DFT (r2SCAN) predicts that Ga2BeS4 (I-42m) has a net moment of 0.00 μB/atom.

DFT (r2SCAN) predicts that tetragonal GaAgS2 has an electronic permittivity by r2SCAN of 6.27. In the lab, it shows an electronic permittivity of 5.7 (optical reflectivity).

hybrid DFT (HSE06) gives HfCs2Cl6 (Fm-3m) a computed band gap of 5.53 eV. In the lab, it shows an optical gap of 5.6 eV (powder, photoluminescence excitation maximum of the intrinsic 375 nm emission).

DFT-PBEsol gives Rh5LaSi2 (Immm) a shear modulus of 70 GPa and a Young's modulus of 186 GPa.

r²SCAN+rVV10 gives Ca2PI (R-3m) a net moment of 0.00 μB/atom.

hybrid DFT (HSE06) predicts that vacancy-ordered double perovskite Rb2ZrCl6 (Fm-3m) has a computed least direct gap of 4.84 eV.

r²SCAN+rVV10 gives Sr2SbI (R-3m) a volume of 39.3 Å³/atom.

hybrid DFT (HSE06) gives BiCa2Br (R-3m) a computed band gap of 1.08 eV.

evGW0 predicts that Ag2MgI4 (I-42m) has a computed band gap of 4.10 eV.

r²SCAN+rVV10 gives BiCa2I (R-3m) a net moment of 0.00 μB/atom.

DD-RSH-CAM with spin-orbit coupling predicts that Zn2GeS4 (I-42m) has a computed excess of the least direct gap over the band gap by DD-RSH-CAM of 0.00 eV.

r²SCAN+rVV10 predicts that TiK2Br6 (Fm-3m) has an energy of formation of -1.66 eV/atom. When TiK2Br6 (phase not stated) is measured, the formation enthalpy is -1493 kJ/mol.

DFT (r2SCAN) gives wurtzite-derived Zn2PN3 a volume of 10.4 Å³/atom.

hybrid DFT (HSE06) gives Sr2BiI (R-3m) a computed band gap of 1.56 eV.

DFT (r2SCAN) gives BaAg2Sn2 (I4/mmm) a net moment of 0.00 μB/atom.

r²SCAN+rVV10 gives cubic SnK2Cl6 (Fm-3m) a density of 2.82 g/cm³ and a cohesive energy of 3.25 eV/atom. Experiment gives it a density of 2.71 g/cm³ (cubic).

DFT (r2SCAN) gives Heusler Co2MnSi (Fm-3m) a net moment of 1.25 μB/atom. When it is measured, the saturation moment per atom is 1.25 μB (L2_1 Heusler).

DFT (r2SCAN) gives Ga2Rh5As (Pbam) a shear modulus of 75 GPa and a Young's modulus of 200 GPa.

r²SCAN+rVV10 gives Ca2AsBr (R-3m) an energy of formation of -1.80 eV/atom.

a fit to the RPA's screening (on r²SCAN's bands) gives Zn2SnS4 (I-42m) an inverse range of the screening of 1.25 Å⁻¹.

r²SCAN+rVV10 predicts that Ba2SbI (R-3m) has a volume of 45.2 Å³/atom.

DFT (r2SCAN) gives BeGa2Se4 (I-42m) a density of 4.90 g/cm³, an energy above competing phases of -10 meV/atom and a cohesive energy of 3.58 eV/atom.

DFT (r2SCAN) gives SrAg2Sn2 (I4/mmm) a shear modulus of 15 GPa and a Young's modulus of 41 GPa.

DFT (r2SCAN) predicts that BiLiSe2 (R-3m) has an electronic permittivity by r2SCAN of 10.59.

DD-r²SCANH with spin-orbit coupling gives TlLuTe2 (R-3m) an excess of the least direct gap over the band gap by DD-r2SCANH of 0.98 eV.

DFT (r2SCAN) gives Sn2Cu2Ba (I4/mmm) a net moment of 0.00 μB/atom.

r²SCAN+rVV10 gives In2AgS3I (Cm) a computed band gap of 1.08 eV.

DFT (r2SCAN) gives Ag2SrGe2 (I4/mmm) a density of 6.93 g/cm³, an energy above competing phases of -3 meV/atom, a cohesive energy of 3.42 eV/atom and a states at Fermi level of 0.29 per eV per atom.

DFT (r2SCAN) gives VMg2N3 (Cmc21) a density of 3.27 g/cm³, an energy above competing phases of -120 meV/atom and a cohesive energy of 4.90 eV/atom.

hybrid DFT (HSE06) predicts that vacancy-ordered double perovskite HfRb2Br6 (Fm-3m) has a computed least direct gap of 4.27 eV.

r²SCAN+rVV10 predicts that vacancy-ordered double perovskite TiK2Cl6 has a volume of 25.2 Å³/atom. In experiments on it, the volume is 26.08 Å³/atom (diffraction).

DFT (r2SCAN) predicts that D8₈ Mn5Si3 has a shear modulus of 88 GPa and a Young's modulus of 219 GPa.